CsNO3-II: theory against experiment

### Lattice constant c
| source | value | notes |
|---|---|---|
| measured | 7.68 Å | low-temperature rhombohedral, below 161 C, hexagonal cell |
| measured | 7.8 Å | diffraction |
| measured | 7.74 Å | diffraction |
| HSE06+D3 | 7.684 Å | calculated |
| LAK | 7.64 Å | calculated |
| r2SCAN+D4 | 7.668 Å | calculated |
| r2SCAN0 | 7.682 Å | calculated |
| PBE+D3 | 7.79 Å | calculated |
| vdW-DF2 | 7.835 Å | calculated |
| r2SCAN | 7.709 Å | calculated |
| HSE06 | 7.841 Å | calculated |
| vdW-DF-cx | 7.698 Å | calculated |
| PBE | 7.917 Å | calculated |
| PBEsol | 7.667 Å | calculated |
| PBE0 | 7.833 Å | calculated |
| optB86b-vdW | 7.66 Å | calculated |
| LDA | 7.413 Å | calculated |

### Lattice constant a
| source | value | notes |
|---|---|---|
| measured | 10.95 Å | II (trigonal), 298 K |
| measured | 10.902 Å | diffraction |
| PBE | 11.21 Å | calculated |
| B3LYP | 11.21 Å | calculated |
| revTPSS | 11.1 Å | calculated |
| AM05 | 11.12 Å | calculated |
| LDA | 10.46 Å | calculated |
| rVV10 | 10.8 Å | calculated |
| PBEsol | 10.83 Å | calculated |
| vdW-DF-cx | 10.88 Å | calculated |
| r2SCAN | 10.89 Å | calculated |
| MS2 | 10.96 Å | calculated |
| optB88-vdW | 10.82 Å | calculated |
| PBE0 | 11.07 Å | calculated |
| revPBE+D3 | 11.23 Å | calculated |
| HSE06 | 11.07 Å | calculated |

### Formation energy
| source | value | notes |
|---|---|---|
| measured | -494.2 kJ/mol, or -1.024 eV/atom | formation enthalpy, II, 298 K |
| measured | -506 kJ/mol, or -1.05 eV/atom | formation enthalpy, 298 K |
| measured | -118.11 kcal/mol, or -1.0244 eV/atom | formation enthalpy, 298 K |
| PBE0 | -0.986 eV/atom | calculated |
| HSE06+D3 | -1.078 eV/atom | calculated |
| RPBE | -0.885 eV/atom | calculated |
| B3LYP | -0.956 eV/atom | calculated |
| HSE06 | -0.99 eV/atom | calculated |
| PBE | -1.013 eV/atom | calculated |
| SCAN | -1.084 eV/atom | calculated |
| LAK | -1.098 eV/atom | calculated |
| revPBE+D3 | -1.022 eV/atom | calculated |
| r2SCAN0 | -1.025 eV/atom | calculated |
| LDA | -1.361 eV/atom | calculated |
| PBEsol | -1.125 eV/atom | calculated |
| r2SCAN+D3 | -1.113 eV/atom | calculated |
| r2SCAN | -1.072 eV/atom | calculated |